DFT results

compound  symmetry  case  functional  remark  result  experiment
ZrY4N5(31-2) slab  C2/m  -  r2SCAN  on (31−2), N next to Y, H to N  energy of NH3's fragments side by side in r2SCAN -0.98 eV  -
HgMgTe2  I-42d  -  r2SCAN+rVV10  -  density 5.83 g/cm³; energy above competing phases 15 meV/atom; cohesive energy 2.46 eV/atom  -
Lu3Al5O12  Ia-3d  O vacancy  r2SCAN, against HSE06's band edges  -  O vacancy's donor level below the conduction-band bottom 2.70 eV; defect's deepest level, from the nearer band edge 3.10 eV  -
Ag3SbO4  P4122  -  r2SCAN  -  density 7.58 g/cm³; energy above competing phases 6 meV/atom; cohesive energy 3.59 eV/atom  -
SnAgSc  Ima2  -  r2SCAN+rVV10  -  density 7.17 g/cm³; energy above competing phases 6 meV/atom; cohesive energy 4.13 eV/atom; states at Fermi level 0.19 per eV per atom  -
Al2Na7Sb5  P21/m  -  r2SCAN+rVV10  -  volume 26.6 Å³/atom  -
Zr4AlSi  I422  -  r2SCAN  -  formation energy -0.60 eV/atom  -
RbAsCl4  P21/c  -  HSE06  -  theoretical band gap 4.49 eV  -
SnHf4Ca23O32  Amm2  -  r2SCAN0  -  formation energy -3.27 eV/atom  -
V2Mn3O8  Cmce  -  r2SCAN  -  bulk modulus 113 GPa  bulk modulus 106 GPa (high-pressure X-ray diffraction to 12 GPa)
Pt3Pr7  P63mc  -  r2SCAN  -  volume 29.7 Å³/atom  -
chalcopyrite-type SnZnSb2(213) slab  -  -  r2SCAN+rVV10  may be polar  surface energy 0.71 J/m2  -
Sc2SiSe  I41/amd  -  HSEsol  -  volume 19.9 Å³/atom  -
Hg2GeSe4  I-4  -  HSE06+D3  -  theoretical least direct gap 1.29 eV; theoretical band gap with spin-orbit coupling 1.15 eV; density 7.36 g/cm³; energy above competing phases -31 meV/atom  band gap 1.17 eV (low-temperature tetragonal), band gap 1.17 eV (powder, UV-vis diffuse reflectance), density 7.2 g/cm³ (tetragonal, low-temperature modification, calculated from X-ray cell)
Rh7Mn6CoLa2O24  R-3  -  HSE06  -  density 7.11 g/cm³; energy above competing phases 17 meV/atom  -
RuTa11Si24(111) slab  C2  -  r2SCAN  -  surface energy 1.97 J/m2  -